{"compound": "MgWO4·H2O", "space_group": "C2/c, no. 15", "method": "a hybrid's calculation of manganese's light (HSE06 ΔSCF on r2SCAN+U's structure, scaled to measurement)", "energy of Mn²⁺'s emission [eV]": 1.59}
{"compound": "CaMg2F6", "space_group": "Pnma", "system": "ion: Mn2+", "method": "a hybrid's calculation of manganese's light (HSE06 ΔSCF on r2SCAN+U's structure, scaled to measurement)", "energy of Mn²⁺'s emission [eV]": 2.53}
{"compound": "Cs2Mg2(SO4)3", "space_group": "P213, no. 198", "method": "a hybrid's calculation of manganese's light (HSE06 ΔSCF on r2SCAN+U's structure, scaled to measurement)", "energy of Mn²⁺'s emission [eV]": 2.30}
{"compound": "CsCdPO4", "space_group": "P63", "system": "ion: Mn2+", "method": "a hybrid's calculation of manganese's light (HSE06 ΔSCF on r2SCAN+U's structure, scaled to measurement)", "energy of Mn²⁺'s emission [eV]": 2.47}
{"compound": "Cs3Mg2F7", "space_group": "I4/mmm", "method": "a hybrid's calculation of manganese's light (HSE06 ΔSCF on r2SCAN+U's structure, scaled to measurement)", "energy of Mn²⁺'s emission [eV]": 2.23}
{"compound": "MgB2H2F6", "space_group": "P-3", "method": "a hybrid's calculation of manganese's light (HSE06 ΔSCF on r2SCAN+U's structure, scaled to measurement)", "energy of Mn²⁺'s emission [eV]": 2.29}
{"compound": "Zn2GeO4", "space_group": "I-42d, no. 122", "method": "a hybrid's calculation of manganese's light (HSE06 ΔSCF on r2SCAN+U's structure, scaled to measurement)", "energy of Mn²⁺'s emission [eV]": 2.36}
{"compound": "Cd(OH)2·H2O", "space_group": "P21/m, no. 11", "method": "a hybrid's calculation of manganese's light (HSE06 ΔSCF on r2SCAN+U's structure, scaled to measurement)", "energy of Mn²⁺'s emission [eV]": 1.67}
{"compound": "LiZn2GaO4", "space_group": "I-42m, no. 121", "method": "a hybrid's calculation of manganese's light (HSE06 ΔSCF on r2SCAN+U's structure, scaled to measurement)", "energy of Mn²⁺'s emission [eV]": 2.34}
{"compound": "cubic double perovskite Ba2ZnWO6", "method": "a hybrid's calculation of manganese's light (HSE06 ΔSCF on r2SCAN+U's structure, scaled to measurement)", "energy of Mn²⁺'s emission [eV]": 1.70}
{"compound": "MgCd3Cl8", "space_group": "P-3m1, no. 164", "method": "a hybrid's calculation of manganese's light (HSE06 ΔSCF on r2SCAN+U's structure, scaled to measurement)", "energy of Mn²⁺'s emission [eV]": 1.89}
{"compound": "CsZnSnF5", "space_group": "P-1, no. 2", "method": "a hybrid's calculation of manganese's light (HSE06 ΔSCF on r2SCAN+U's structure, scaled to measurement)", "energy of Mn²⁺'s emission [eV]": 1.95}
{"compound": "K2NiF4-type K2ZnF4", "method": "a hybrid's calculation of manganese's light (HSE06 ΔSCF on r2SCAN+U's structure, scaled to measurement)", "energy of Mn²⁺'s emission [eV]": 2.10}
{"compound": "CsMgCl3", "space_group": "P63/mmc, no. 194", "method": "a hybrid's calculation of manganese's light (HSE06 ΔSCF on r2SCAN+U's structure, scaled to measurement)", "energy of Mn²⁺'s emission [eV]": 1.82}